{"compound": "RbHS", "space_group": "I4mm", "method": "PET-MAD-S 1.6 (machine-learned potential)", "volume per atom [Å³/atom]": 29}
{"compound": "LaPt4Al3", "space_group": "R-3m", "system": "+2.25% biaxial strain in the (11-20) plane", "method": "DFT-r2SCAN", "volume per atom [Å³/atom]": 18}
{"compound": "CuInSiTe4", "space_group": "I-4", "method": "TPSS", "volume per atom [Å³/atom]": 32}
{"compound": "Pb5Se4Te", "space_group": "C2/m", "system": "-0.75% uniaxial strain parallel to [001]", "method": "SevenNet-0 (machine-learned potential)", "volume per atom [Å³/atom]": 31}
{"compound": "In3Sb2", "space_group": "P-3m1", "method": "SOGGA11", "volume per atom [Å³/atom]": 31}
{"compound": "HgIn2Se2Te2", "space_group": "C2", "method": "PET-OMat-S (machine-learned potential)", "volume per atom [Å³/atom]": 34}
{"compound": "Li2PbGeS3Se", "space_group": "Cm", "system": "-2% biaxial strain parallel to (010)", "method": "PET-MAD-S 1.6 (machine-learned potential)", "volume per atom [Å³/atom]": 21}
{"compound": "TaMoVCrC2", "space_group": "P4mm", "system": "+1% uniaxial strain along [110]", "method": "DFT-r2SCAN", "volume per atom [Å³/atom]": 12}
{"compound": "Hf3Sb", "space_group": "Pm-3n", "method": "OFR2", "volume per atom [Å³/atom]": 21}
{"compound": "B2 CoAl", "space_group": "Pm-3m", "method": "DFT-HSE06", "volume per atom [Å³/atom]": 11}
{"compound": "ZrSn2S2Se4", "space_group": "C2/m", "system": "under 0.5 GPa pressure", "method": "rVV10", "volume per atom [Å³/atom]": 25}
{"compound": "TiIrMgAl", "space_group": "F-43m", "method": "DFT-PBEsol", "volume per atom [Å³/atom]": 15}
{"compound": "InB4P5", "space_group": "R3m", "method": "r2SCAN+SOC", "volume per atom [Å³/atom]": 14}
{"compound": "La3AsO6", "space_group": "R-3", "method": "DFT-PBEsol", "volume per atom [Å³/atom]": 16}
{"compound": "T′-La2CuO4", "system": "+2% biaxial strain parallel to (001)", "method": "PET-OMAD-S (machine-learned potential)", "volume per atom [Å³/atom]": 15, "experiment": "unstrained La2CuO4 (Cmce): volume = 13.63 Å³/atom (diffraction)"}
{"compound": "TaTiPd4Zn2", "space_group": "Cmmm", "method": "DFT-PBEsol", "remark": "doubtful: it relaxed to a cell whose proportions differ from the given one's by over 8%", "volume per atom [Å³/atom]": 15}